DFT results

## BiSb3Te6 (R3m)
r²SCAN+rVV10 results
thermal-conductivity-weighted median phonon mean free path at room temperature from r2SCAN BTE calculations: 14.7 nm
mean κ_lat at room temperature with no phonon–isotope scattering (r2SCAN phonon BTE): 1.25 W/(m·K)
Γ_4ph/Γ_total of heat-carrying phonons at room temperature (r2SCAN, BTE): 8.8 %

## Sc2CO (10-14) (R-3m)
r²SCAN+rVV10 results
E_vac − EF: 3.37 eV

## InAuTe2 (R-3m)
r²SCAN+rVV10 results
volumetric mass density: 8.99 g/cm^3
energy relative to competing phases: 90 meV/atom
cohesive energy of the solid: 3.06 eV atom⁻¹
DOS at the Fermi level: 0.53 per eV per atom

## InCoHf2 (P4/mmm)
r2SCAN meta-GGA results
shear modulus: 42 GPa
E-modulus: 113 GPa

## BaRb2O2 (P21/c)
PBE0 results
formation energy: -1.56 eV atom⁻¹

## LaGeSi (Imma)
r²SCAN, for the best-conducting or the mean polarisation results
remark: above a zero of ε1 at 2.64 eV that is too damped to count
Epl of the lowest plasmon mode (best-conducting or average polarization): 14.25 eV

## B1 SrO
r²SCAN0 results
cell volume per atom: 16.9 Å³/atom
experimental value: volume = 17.19 Å³/atom (298 K, diffraction)

## ErCsTe2 (P63/mmc)
HSE06 hybrid DFT results
remark: 4f levels left out
calculated minimum direct band gap: 2.72 eV
calculated band gap including spin-orbit coupling: 1.66 eV

## Zr3Ni4Ge4 (Immm)
r2SCAN meta-GGA results
r2SCAN resistivity of a square wire of width 8 nm at room temperature, including any spin-orbit correction: 59.9 uOhm cm
Drude momentum relaxation time of electrons at room temperature in r2SCAN, with any spin-orbit coupling correction included: 32.8 fs
Ziman resistivity ρe-ph at T = 77 K (r²SCAN plus SOC correction, if any): 6.45 uOhm cm
r²SCAN intraband plasma frequency with spin-orbit coupling correction, if any: 1.83 eV
phonon-limited TCR at room temperature: 0.367 % per K
ρ_max/ρ_min over directions (r2SCAN, SOC-corrected where applicable): 7.34

## Sn2Bi2Te5 (P-3m1)
r2SCAN meta-GGA results
cell volume per atom: 34.7 Å³/atom

## Ni3Cu2Se8 (C2/m), gap: HSE06, wavelength: 193, period: 100, width: 30, height: 225
r²SCAN, with independent particles results
real part of the film's complex refractive index at 193 nm: 1.94
193 nm k value of the film: 1.19

## Nb2BN (Cmcm)
DFT (PBEsol) results
total magnetic moment per atom: 0.00 μ_B/atom

## Ti2Zn3O7 (100) (Cmc21)
r2SCAN meta-GGA results
surface energy per unit area: 1.02 J/m^2

## Li2MnGeO4 (Pmn21)
Boltzmann equation in the hybrid HSE06 results
ratio of coherences' conductivity κC to total lattice thermal conductivity at room temperature (Boltzmann equation, HSE06): 2.50 %
phonon ⟨Γ/ω⟩ at room temperature (HSE06, BTE): 1.41 %

## Cd3Te2S (Cc), temperature: 600, bands: hse06, carriers: electrons, doping: 19
AMSET without the carriers' screening of phonons (r²SCAN's bands fitted to HSE06's, with spin-orbit coupling) results
Seebeck coefficient calculated with AMSET at 600 K and an electron concentration of 10¹⁹ cm⁻³: -141 uV/K
peak n-type thermoelectric power factor S²σ at 600 K from AMSET: 3.9 μW/(cm K²)
n-type PF_max at 600 K (AMSET, best axis): 4.0 μW/(cm K²)
best-to-worst-axis S²σ ratio at 600 K from AMSET, at the electron concentration that maximizes the best-axis S²σ: 1.0
ZT at optimal n-type doping (T = 600 K, assumed κL): 0.20

## cubic spinel Ge3N4
r2SCAN meta-GGA results
bulk modulus: 247 GPa
experimental value: bulk modulus = 322 GPa (laser ultrasonics)

## Si2BP (I-42d)
r2SCAN meta-GGA results
volumetric mass density: 2.67 g/cm^3
energy relative to competing phases: 38 meV/atom
cohesive energy of the solid: 4.93 eV atom⁻¹

## Cd3ZnTe4 (P-43m), gap: own, wavelength: 589, thickness: 500
r2SCAN meta-GGA results
calculated absorption onset offset E_onset − Eg: 0.04 eV
calculated Kane energy at the minimum direct band gap: 12.61 eV
index of refraction n for 589 nm light: 3.05
optical birefringence at 589 nm: 0.000

## Ca2AsI (R-3m)
HSE06 hybrid DFT results
cell volume per atom: 31.3 Å³/atom
experimental value: volume = 31.10 Å³/atom (diffraction)

## chalcopyrite AgInS2 (I-42d)
a photodiode's simulation (drift-diffusion, with HSE06's gap and carriers and r²SCAN+rVV10's spectrum) results
remark: for evenly absorbed light, since the calculation absorbs none
photodetector bandwidth: 12.91 GHz
saturation current density J_sat: 3156.7 A/cm²

## kagome-staircase V2Ni3O8 (110)
r²SCAN+U+rVV10 results
ionization potential: 7.52 eV

## BaLa2Cu2O6 (I4/mmm)
r²SCAN+U results
maximum magnetic moment on an individual atom: 0.58 Bohr magnetons
μ_0M_s: 0.00 T
E(lowest non-FM order) − E(FM): -171 meV per magnetic atom

## Ca3Mo2O7 (Cmc21)
harmonic phonons in HSE06 (with PBEsol+U's Born charges) results
average vibrational frequency calculated with the HSE06 hybrid functional: 332 cm-1
E_ZPE from HSE06 phonons: 61.8 meV/atom
lowest phonon frequency at cell-doubling wavevectors (HSE06, negative if imaginary): 57 cm-1
maximum phonon frequency (HSE06): 748 cm-1
HSE06-calculated single-axis √⟨u²⟩ of O at T = 0 K: 0.057 Å
O mean force constant ⟨F⟩ from HSE06: 184 N/m

## PdNb3 (001) (Cmmm)
r2SCAN meta-GGA results
surface energy per unit area: 1.88 J/m^2